HSE06 hybrid DFT run on tetragonal Ag3PS4 (silver tetrathiophosphate) (I-42m) finished: calculated energy gap = 2.09 eV; vs experimental value: Ag3PS4 (Pmn21): band gap = 2.43 eV (powder, diffuse reflectance)
r2SCAN meta-GGA run on B11 CuTi, +1% biaxial strain in the (100) plane finished: calculated energy gap = 0.00 eV
PBEsol+D3(BJ) run on tetragonal Ga2NSb (P-4m2) finished: calculated energy gap = 0.00 eV
HSE06 hybrid DFT run on monoclinic Ge11Si (Cm) finished: calculated energy gap = 0.59 eV
DFT (PBE) run on AlCu (P-6m2), on the lattice of CoCu finished: calculated energy gap = 0.00 eV; vs experimental value: unstrained AlCu (body-centered orthorhombic): band gap = 0 eV (metallic, no gap)
TPSS run on wurtzite-derived zinc silicon nitride finished: calculated energy gap = 3.44 eV
DFT (PBE) run on trigonal ordered W0.5Mo0.5N (P-3m1), -4.5% uniaxial strain along [1-100] finished: calculated energy gap = 0.00 eV
DFT-LDA run on β-silicon nitride (P63/m), started as P63/m finished: calculated energy gap = 4.08 eV; vs experimental value: Si3N4 (amorphous): band gap = 5.0 eV (298 K)
HSE06@PBE run on tetragonal ordered PbS0.5Se0.5 (P4/mmm) finished: calculated energy gap = 0.45 eV; vs experimental value: PbS0.5Se0.5 (alloy, Fm-3m): band gap = 0.33 eV (300 K)
DFT (PBE) run on PtAu2 (Cmcm) finished: calculated energy gap = 0.00 eV
DFT (PBEsol) run on BaPbSn2O6 (Amm2) finished: calculated energy gap = 1.21 eV
DFT-LDA run on L12 Fe3Pd, no spin finished: calculated energy gap = 0.00 eV
TPSS run on monoclinic ordered Mg0.5Zn0.5O (Cm) finished: calculated energy gap = 1.82 eV; vs experimental value: Mg0.5Zn0.5O (alloy, P63mc): band gap = 4.5 eV (film)
DFT (PBEsol) run on monoclinic ordered Hf0.125Ti0.875Si (Pm), -1% uniaxial strain along [010] finished: calculated energy gap = 0.00 eV
r2SCAN meta-GGA run on orthorhombic Pd2Ag3LiH4 (Amm2), +2% uniaxial strain along [100] finished: calculated energy gap = 0.00 eV
HSEsol run on rhombohedral YAlO3 (yttrium orthoaluminate) (R-3c) finished: calculated energy gap = 6.73 eV
PBE0@PBE run on MoS2 (molybdenum(IV) sulfide), 2D slab, on the lattice of MoSe2 finished: calculated energy gap = 2.11 eV
HSE06+D3(BJ) run on LiCuBr2, sheet, -0.5% uniaxial strain in its plane, at right angles to a shortest lattice vector finished: calculated energy gap = 4.06 eV
DFT-LDA run on monoclinic NbLaBa2O6 (C2/m), -3.6% biaxial strain in the (001) plane finished: calculated energy gap = 2.96 eV
DFT (PBEsol) run on SiC (P3m1), +2.4% biaxial strain in the (10-10) plane, other dimensions held finished: calculated energy gap = 1.42 eV; vs experimental value: unstrained SiC (4H, P63mc): band gap = 3.2 eV (indirect)
HSE06@PBE run on 1T-hafnium diselenide, +1.6% uniaxial strain along [11-20] finished: calculated energy gap = 1.03 eV; vs experimental value: unstrained HfSe2 (P-3m1): band gap = 1.0 eV (295 K, scanning tunnelling spectroscopy)
HSE06@PBE run on trigonal ordered Mg0.25Cd0.25Zn0.5O (P3m1), -1.5% biaxial strain in the (0001) plane finished: calculated energy gap = 1.89 eV
DFT (PBE) run on monoclinic Al2CdNiBe2 (Pm), at 12 GPa finished: calculated energy gap = 0.00 eV
DFT-LDA run on InGaTe2 (P-6m2) (remark: doubtful: the gap is so narrow that the bands may be crossed or inverted) finished: calculated energy gap = 0.10 eV